According to r²SCAN, InGa₅P₃As₃ (Pmm2, no. 25) has a lattice constant a of 3.980 Å, a lattice constant b of 11.95 Å and a lattice constant c of 5.636 Å.
According to HSE06, Au substituting for Co (9-fold site) in ZrCoZn (P31m) (1 in 9) (remark: doubtful) has a net spin moment of the cell of 8.043 μB.
According to AM05, Cu incorporated on the Pd sublattice (Cu_Pd) (12-fold site) in YPd₅Si (P4/mmm, no. 123) (sublattice concentration 1/20) has a density of states within about 0.4 eV of the Fermi level of 0.184 states/eV per atom.
According to PET-MAD-S 1.6 (machine-learned potential), a (010)-oriented RbTlAu₂I₄ surface (I222, no. 23) (12.8 Å thick film) has a surface energy of 0.1 J/m2.
At the r2SCAN+SOC level, a (101̄1)-oriented Pt₂CuIn₄ surface (R3̄m, no. 166) (11.0 Å thick film) shows a work function of 4.0 eV.
According to LDA, a (101̄0)-oriented Cu₄Zn₃Al₂ surface (P3̄m1, no. 164) (14.3 Å thick film) (remark: doubtful: it includes the strain energy of another functional's geometry) has a surface energy of 1.3 J/m2.
According to HSE12s, a (100)-oriented Ag₂HgGeTe₄ surface (I4̄2m, no. 121) (6.3 Å thick film) has an ionization energy of 5.7 eV.
At the r²SCAN level, AgCuS (Cmcm) shows a lattice constant a of 3.930 Å, a lattice constant b of 6.766 Å and a lattice constant c of 8.273 Å. In experiments on it, a = 4.06, b = 6.66, c = 7.99 Å (diffraction, on the paper's own axes).
According to vdW-DF, Re incorporated on the Mo sublattice (Re_Mo) in VMoC (P3m1, no. 156) (25% Re doping) has a density of states within about 0.4 eV of the Fermi level of 0.506 states/eV per atom.
According to PBEsol, the (100) surface of RbKSb2S4 (C2) (11.4 Å film) has a surface energy of 0.2 J/m2.
According to rMS-RPBEl, a (001)-oriented Ca₃Pd₂As₄ surface (C2/m, no. 12) (16.1 Å thick film) (remark: doubtful: it includes the strain energy of another functional's geometry) has a surface energy of 0.6 J/m2.
At the HISS level, a neutral Ni antisite on the In site (Ni_In) in Ti₂Pd₂Ni₂InAl (P4̄m2, no. 115) (supercell of 32 atoms) (remark: doubtful: the average over energy may be far from the value at the Fermi level itself, and can even change the other way) shows a density of states within about 0.4 eV of the Fermi level of 0.454 states/eV per atom.
According to r2SCAN+D4, InGaNAs (Pmc2₁, no. 26) has a volume of 18 Å³/atom.
According to r²SCAN, Au substituting for Mn in Mg2MnO3 (Immm) (1 in 6) has a net spin moment of the cell of 4 μB and a largest spin moment on one atom of 4.323 μB.
According to MACE-MPA-0 (machine-learned potential), Sc3Cu7Zn2 (R-3m) has a bulk modulus of 103 GPa.
At the PET-OMat-S (machine-learned potential) level, a neutral missing N atom (V_N) in AlB₃N₄ (P4̄3m, no. 215) (64-atom simulation cell, with respect to the elemental phases) shows a formation energy of 3.3 eV.
According to PBEsol, HfNb₂WN₄ (P6̄m2, no. 187) has a bulk modulus of 334 GPa.
At the vdW-DF3-opt1 level, a sheet of TiSn4Se10 shows a calculated gap between filled and empty levels of 0.057 eV.
At the r²SCAN level, V substituting for Ti in Li2Ag2TiS4 (I-42m) (1 in 4) shows a substitution energy of 1.9 eV.
At the HSE06 level, a (112̄0)-oriented BaGdO₂ surface (R3̄m, no. 166) (3.5 Å thick film) shows a work function of 2.9 eV.
At the r²SCAN level, Co₂AgAl₄ (R3̄m, no. 166) shows a lattice constant a of 2.780 Å and a lattice constant c of 43.54 Å.
According to r2SCAN+D3(BJ), a sheet of NbSeSI2 (P-1) (2 layers) has a hole mass (harmonic mean over directions) of 1.557 m_e.
According to r²SCAN, a (100)-oriented IrIn₅ surface (I4/mcm, no. 140) (7.1 Å thick film) has a surface energy of 0.6 J/m2.
At the PBEsol+DMFT level, Ge incorporated on the Nb sublattice (Ge_Nb) in Cu₃Nb₂O₈ (P1̄, no. 2) (sublattice concentration 1/4) (remark: not the ground state; doubtful: the run may have ended in a false, metastable or unconverged electronic or spin state) shows a largest lasting moment of a d shell in the paramagnet of 0.938 μB and a largest instantaneous moment of a d shell of 0.997 μB.
According to SevenNet-l3i5 (machine-learned potential), Fe incorporated on the Pt sublattice (Fe_Pt) in C15 EuPt₂ (sublattice concentration 1/16) has a substitution energy of 1.4 eV.
At the SOGGA11 level, a neutral P vacancy (site 2 of 8) in In3GaAl4P8 (Pm) (32-atom cell) (remark: doubtful) shows a net spin moment of the cell of 0.069 μB and a largest spin moment on one atom of 0.005 μB.
According to PBEsol, Zn2SeTe (I-42d) has a lowest optical phonon at the zone centre (negative if imaginary) of 59.51 cm⁻¹.
According to HSE06, In incorporated on the Pd sublattice (In_Pd) in LaCoPdP₂ (Cmme, no. 67) (sublattice concentration 1/6) has a density of states within about 0.4 eV of the Fermi level of 0.272 states/eV per atom.
According to r²SCAN, a (100)-oriented CaSc₂Zn₉ surface (C2/m, no. 12) (4.3 Å thick film) has a surface energy of 1.3 J/m2.
At the HSEsol level, In incorporated on the Sn sublattice (In_Sn) in Sc₃Pd₂NiSn₃ (P31m, no. 157) (sublattice concentration 1/9) shows a density of states within about 0.4 eV of the Fermi level of 0.254 states/eV per atom.
According to r2SCAN-L, K incorporated on the Ba sublattice (K_Ba) in cubic perovskite BaMoO₃ (Pm3̄m, no. 221) (sublattice concentration 1/8) (remark: doubtful) has a density of states within about 0.4 eV of the Fermi level of 0.386 states/eV per atom.
At the r²SCAN level, a (100)-oriented V₃Cu surface (Cmmm, no. 65) (9.2 Å thick film) shows a surface energy of 2.6 J/m2.